r²SCAN run on ZnNi(CN)2 (P3m1, no. 156) finished: crystallographic density Dx = 4.12 g/cm³, energy relative to competing phases = 481 meV atom⁻¹, crystal binding energy relative to isolated atoms = 4.79 eV per atom
r²SCAN run on AgFe2O4 (P-1, no. 2) finished: formation enthalpy = -1.2 eV per atom
r²SCAN run on NaCuTe (P4/nmm, no. 129) finished: crystallographic density Dx = 5.26 g/cm³, energy relative to competing phases = 34 meV atom⁻¹, crystal binding energy relative to isolated atoms = 3.00 eV per atom
r²SCAN run on Th2GeO6 (Ccce, no. 68) finished: ion-clamped dielectric constant (r²SCAN) = 4.27
r²SCAN run on K2FeIO6 (Fm-3m, no. 225) finished: highest magnetic moment on any atom = 3.86 μB, spontaneous magnetization = 0.00 T, magnetic energy difference ΔE = E_other − EFM (lowest-energy other order) = -97 meV per magnetic atom
r²SCAN+U run on CsBiCoO4 (P6_3, no. 173) finished: formation enthalpy = -1.2 eV per atom
GGA-PBE run on U3IrHg5 (P-62m, no. 189) finished: highest magnetic moment on any atom = 2.38 μB, magnitude of the spin polarization at the Fermi level = 34 %
r²SCAN run on CaAuAs (P6_3/mmc, no. 194) finished: crystallographic density Dx = 7.72 g/cm³, energy relative to competing phases = -122 meV atom⁻¹, crystal binding energy relative to isolated atoms = 3.78 eV per atom, DOS at EF = 0.03 per eV per atom
diffusion Monte Carlo on cohesion (with LDA's fixed nodes, against r²SCAN+rVV10) run on NH4F-III finished: DMC correction to the cohesive energy = -0.03 eV per atom
r²SCAN+rVV10 run on MnScSb2O6 (P-1, no. 2) finished: elastic shear modulus = 25 GPa, elastic modulus = 63 GPa
r²SCAN run on ScReOs2B2 (P-62m, no. 189) finished: magnetic moment per atom = 0.0 μB/atom
GGA-PBE run on HfOs (Pm-3m, no. 221), nonmagnetic calculation finished: formation enthalpy = -0.7 eV per atom [measured: HfOs (Pm-3m): formation enthalpy = -93.4 kJ/mol]
GGA-PBE run on Rb3Mn2As2F (I4/mmm, no. 139) finished: crystallographic density Dx = 4.13 g/cm³, energy relative to competing phases = 24 meV atom⁻¹, crystal binding energy relative to isolated atoms = 3.05 eV per atom, DOS at EF = 0.04 per eV per atom
r²SCAN+rVV10 run on CoFeO2(OH)2 (P2_1/c, no. 14) finished: magnetic moment per atom = 0.0 μB/atom
r²SCAN+D3 run on NaAgBi2S4 (Cmc2_1, no. 36) finished: magnetic moment per atom = 0.0 μB/atom
r²SCAN, Reuss's bound at 300 K run on Mg3VO4 (R-3m, no. 166) finished: bulk modulus (Reuss bound) at 300 K calculated with r²SCAN = 163.2 GPa
r²SCAN+rVV10 run on Hg3IBr5 (Cmc21) finished: volume per atom = 33 Å³/atom
r²SCAN+rVV10 run on NbAs (I4_1md, no. 109) finished: crystallographic density Dx = 7.99 g/cm³, energy relative to competing phases = -118 meV atom⁻¹, crystal binding energy relative to isolated atoms = 5.73 eV per atom, DOS at EF = 0.06 per eV per atom [measured: density = 7.93 g/cm³ (tetragonal)]
spin-polarised G0W0 from HSE06 run on cubic perovskite CsMnF3, start: HSE06 finished: HSE06+G0W0 offset of the lowest empty d level above the conduction band minimum = 1.99 eV
r²SCAN run on MgTi2NbN5 (Cm) finished: formation enthalpy = -1.4 eV per atom
r²SCAN+rVV10 run on Cs2FeSbS4 (C2, no. 5) finished: crystallographic density Dx = 3.49 g/cm³, energy relative to competing phases = 64 meV atom⁻¹, crystal binding energy relative to isolated atoms = 3.63 eV per atom
r²SCAN+U run on Cs2RbCrO4 (Pmmn) (remark: the crystal is unstable) finished: ΔE for O2 release = 6.39 eV per molecule
r²SCAN+U run on Ca2Hg2FeO5 (R-3m, no. 166) finished: volume per atom = 16 Å³/atom
r²SCAN run on CsMn2(PO4)2 (I-4, no. 82) finished: formation enthalpy = -2.3 eV per atom
GGA-PBE run on ZrRuSi (P-62m, no. 189) finished: formation enthalpy = -0.9 eV per atom
r²SCAN run on Zr4CoNi (I422, no. 97) finished: computed bandgap = 0.0 eV
r²SCAN run on Pt5Si2 (Immm) finished: magnetic moment per atom = 0.0 μB/atom
r²SCAN+U run on Na2Ni2TeO6 (Pnma, no. 62) finished: crystallographic density Dx = 4.95 g/cm³, energy relative to competing phases = -39 meV atom⁻¹
r²SCAN run on Na2FeSiSe4 (I-4, no. 82) finished: volume per atom = 26 Å³/atom
r²SCAN run on Ti2Ni (I4/mmm, no. 139) finished: volume per atom = 14 Å³/atom [measured: Ti2Ni (Fd-3m): volume = 14.94 Å³/atom (diffraction)]
HSE run on TlLa2NbO6 (C2/m, no. 12) finished: magnetic moment per atom = 0.0 μB/atom
r²SCAN run on GdAuSn (F-43m, no. 216) finished: highest magnetic moment on any atom = 7.07 μB, spontaneous magnetization = 0.00 T, magnetic energy difference ΔE = E_other − EFM (lowest-energy other order) = -13.7 meV per magnetic atom